compound; symmetry; system; method; remark; result; experimental value
intermetallic Co₄Ni₅Pt; Amm2, orthorhombic; [100]–[001] shear strain: +1.8%; DFT-HSE06; doubtful: the cells may be in different spin or electronic states, so their differences needn't come from the stated change; "density of states within about 0.2 eV of the Fermi energy 0.222 states/eV per atom; electron spin polarization in an energy window around EF -5.48 %; maximum spin magnetic moment on a single atom 2.272 Bohr magnetons"; -
intermetallic Pt₇Pb; Fm3̄m, cubic; using the Pt₇Ge cell parameters; DFT-r2SCAN; -; computed electronic band gap 0.00 eV; -
NiBr2; Pa-3; -; DFT-HSE06; "not the ground state; doubtful"; density of states within about 0.4 eV of the Fermi energy 0.661 states/eV per atom; -
Sc₂TaN₃O; Immm, orthorhombic; -; HISS; -; minimum optical phonon frequency ω_min at the Γ point (imaginary modes negative) -275.8 1/cm; -
intermetallic HfCr₄Ga₃; P4/mmm, tetragonal; -; DFT-r2SCAN; -; volume 15.0 Å3/atom; -
intermetallic SnPd₄In; Cmmm, orthorhombic; -; DFT-PBEsol; -; minimum optical phonon frequency ω_min at the Γ point (imaginary modes negative) -42.21 1/cm; -
bismuth tin oxide (Bi₂SnO₅); Cmc2₁, orthorhombic; -; TASK; -; computed electronic band gap 2.94 eV; -
SnSi2; Pmna; +1% uniaxial strain along [010]; DFT-HSE06; -; computed electronic band gap 0.00 eV; -
Sr₅Bi₂OSe; P4/mmm, tetragonal; -; DFT-PBEsol; -; volume 31.3 Å3/atom; -
InGa₄N₂As₃; Imm2, orthorhombic; -; DFT-HSE06; -; computed minimum direct band gap 0.291 eV; -
Pd6SiSb; P4/mmm; -; DFT-r2SCAN; -; density of states within about 0.2 eV of the Fermi energy 0.423 states/eV per atom; -
CuSnSb; I4mm; -; rVV10; without LO-TO splitting; highest-frequency Γ mode without LO–TO splitting 114 1/cm; -
tungsten cobalt silicide (WCo₃Si₅); I4̄m2, tetragonal; +1.6% (001) biaxial strain; DFT-r2SCAN; -; "lattice parameter a 3.866 Å; c 16.09 Å; theoretical density 6.921 g/cm³; average nearest-neighbor distance 2.338 Å; shortest bond length from W to its first coordination sphere 2.354 Å; largest W–ligand distance in the first coordination shell 2.354 Å"; -
Zr₂N₂O; I4/mmm, tetragonal; (100)-plane biaxial strain: +3%, cell clamped out of plane; GW (G0W0@HSE06); -; computed minimum direct band gap 3.296 eV; -
calcium titanium fluoride (CaTiF₆); Fm3̄m, cubic; +2% (001) biaxial strain; DFT-HSE06; -; "theoretical density 2.291 g/cm³; average nearest-neighbor distance 1.922 Å; shortest bond length from F to its first coordination sphere 1.869 Å; largest F–ligand distance in the first coordination shell 1.880 Å; strain component in the direction normal to (001) -0.304 %"; -
strontium iridium copper antimonide (Sr₂Ir₄CuSb₃); P4̄m2, tetragonal; -; DFT-r2SCAN; -; density of states within about 0.2 eV of the Fermi energy 0.507 states/eV per atom; -
intermetallic V₂Re₇; P3̄m1, trigonal; -0.8% (0001) biaxial strain; PET-OMAD-S (machine-learned potential); -; "energy relative to the unstrained structure 2.916 meV/atom; ⟨σ∥⟩ (tension positive) -4.127 GPa"; -
Cd₃Zn₂Se₃Te₂; Cm, monoclinic; ε = -2.25% along [100], all other strain components zero; DFT-PBEsol; -; "mh* (harmonic average over directions) 0.404 m0; energy relative to the unstrained structure 4.144 meV/atom; tension-positive uniaxial stress -2.010 GPa"; -
scandium tantalum oxide (ScTaO₄); Pnc2, orthorhombic; -; MACE-MPA-0+D3(BJ) (machine-learned potential); -; volume 11.7 Å3/atom; -
Te₂Se; P6₃mc, hexagonal; +1.5% uniaxial strain parallel to [0001]; r2SCAN+D3(BJ); -; "energy relative to the unstrained structure 0.498 meV/atom; tension-positive uniaxial stress 0.377 GPa"; -
BN; P6̄m2, hexagonal; ε = +3% along [11̄00], all other strain components zero; r2SCAN+rVV10; -; "energy relative to the unstrained structure 21.56 meV/atom; tension-positive uniaxial stress 26.11 GPa"; -
Cd₄MnS₄Se; I4̄, tetragonal; collinear AFM, moments changing sign from one (101) plane to the next; DFT-r2SCAN; -; "maximum spin magnetic moment on a single atom 4.372 Bohr magnetons; energy referenced to the solution from a ferromagnetic initial guess 0.72 meV per Mn atom"; -
SmOBr; R3̄m, rhombohedral; -; SevenNet-l3i5 (machine-learned potential); -; formation energy -2.93 eV per atom; SmOBr (P4/nmm): formation enthalpy = -941.3 kJ/mol (with estimated heat capacities, at 298 K, by Knudsen effusion)
L12 Cu₃Ag; -; -; DFT (LDA); -; "density of states within about 0.2 eV of the Fermi energy 0.339 states/eV per atom; average Fermi velocity 8.788 10⁵ m/s"; -